First-principles data

| crystal | space group | case | experimental value | functional | mean atomic volume [Å^3/atom] |
|---|---|---|---|---|---|
| monoclinic hafnium(IV) oxide | P21/c | at p = 6 GPa | HfO2 (P21/c) at ambient pressure: volume 11.53 Å³/atom (diffraction) | PET-MAD-S 1.6 (machine-learned potential) | 11 |
| Ta3Nb4N7 | C2/m | at 1.5 GPa | - | LDA | 10 |
| Au2ZnSnO4 | P-3m1 | - | - | LDA | 13 |
| CsNbWO6 | Imma | - | - | PBEsol | 16 |
| BiRuFe2O6 | R3 | - | - | SevenNet-0 (machine-learned potential) | 12 |
| RuO2 | Fm-3m | - | RuO2 (P42/mnm): volume 10.45 Å³/atom (diffraction) | MACE-MPA-0 (machine-learned potential) | 10 |
| Si2CGe | Cm | - | - | PBE | 15 |
| dialuminum trisulfide | Cc | (001)-plane biaxial strain: -4.5% | - | PBEsol | 20 |
| RuIrGeSi | P4mm | (001)-plane biaxial strain: +0.5% | - | optB88-vdW | 14 |
| WMoS4 | P-6m2 | +1.5% uniaxial strain along [0001] | - | LDA | 17 |
| PtOSe | P3m1 | - | - | LDA | 14 |
| ordered Ta0.5Nb0.5N | Imm2 | - | - | PBE | 11 |